Ge5S2Se2Te [R3m] by HISS → theoretical band gap 0.6 eV
CsPbCl3 [Pm-3m], lattice fixed to that of CsYbCl3 by PBEsol (remark: doubtful) → theoretical band gap 0.8 eV
GeSe2O6 [P2_1/c], (100) plane strained biaxially by +1%, remaining dimensions unchanged by PBEsol → theoretical band gap 3.9 eV; vs observed: unstrained GeSe2O6 (P21/c): band gap 5.27 eV (powder, optical diffuse reflectance)
BaSn2S3 [I4/mmm] by r2SCAN → theoretical band gap 0.6 eV
AlBiO4 [Cmcm] by GW (G0W0 from HSE06) → theoretical band gap 2.5 eV
CsInC2S6 [R-3] by LDA → theoretical band gap 0.7 eV
B3As2Sb [I-4m2], +2% (001) biaxial strain by WC → theoretical band gap 0.5 eV
V3Nb5 [P4/mmm] by HSE06 → theoretical band gap 0.0 eV
LiMgRhH6 [F-43m] by HSE06 → theoretical band gap 3.8 eV
TiTaNb2Mo4 [R-3m] by HSE06 → theoretical band gap 0.0 eV
ZrRuTe [F-43m] by PBEsol → theoretical band gap 1.0 eV
Sc3Ru2Ir [P4/mmm] by r²SCAN+rVV10 → theoretical band gap 0.0 eV
Mn2FeHf3Sb6 [P-31m] by HSE06 → theoretical band gap 0.0 eV
Ti2O [P42/mnm], on the lattice of Zr2O by PBEsol+DMFT → theoretical band gap 0.0 eV
Pt3Ag [P4/mmm] by r2SCAN → theoretical band gap 0.0 eV
Li2HgSiS2Se2 [C2] by HSE06 → theoretical band gap 2.5 eV
ScHfW4 [F-43m] by HSE06 → theoretical band gap 0.0 eV
YZrNb2Ge2 [P4mm] by LDA (VWN) → theoretical band gap 0.0 eV
Ag2PbBr4 [C2/m] by DD-RSH-CAM → theoretical band gap 4.3 eV
Zn2TiO4 [Imma] by HISS → theoretical band gap 4.0 eV; vs observed: Zn2TiO4 (cubic inverse spinel, Fd-3m): optical gap 3.44 eV (direct Tauc plot, phase assigned within multiphase powder, diffuse reflectance Tauc plot)
Ni8LiCu3 [P-3m1] by PBEsol+DMFT → theoretical band gap 0.0 eV
MnReRh4Al6 [I4/mmm] by HSE06 → theoretical band gap 0.0 eV
CsIrTe2 [P6_3/mmc] by DSH → theoretical band gap 1.6 eV
BaSeBr [Immm], lattice fixed to that of BaSBr by HSE03 → theoretical band gap 2.4 eV
Y2TeSe [R3m], +1.5% axial strain in the [11-20] direction by HSE12s → theoretical band gap 0.0 eV
CdYAsSe [R3m] by LMBJ → theoretical band gap 1.9 eV
Y3ScO6 [R-3], +2% uniaxial strain along [11-20] by OFR2 → theoretical band gap 4.6 eV
Na3WO3F3 [R3] by DD-PBE0 → theoretical band gap 8.6 eV
half-Heusler ScAuSn [F-43m], -3% uniaxial strain along [001], other dimensions held by HSE06 → theoretical band gap 0.2 eV
Ti6AlSb2 [P-62m], on the lattice of Ti6SnSb2 by PBEsol → theoretical band gap 0.0 eV
InGa3P2Sb2 [R3m], shear strain of +3% between the [11-20] and [1-100] directions by HSE06 → theoretical band gap 0.0 eV
Cu3PSSe3 [Cm] by evGW@r²SCAN → theoretical band gap 0.7 eV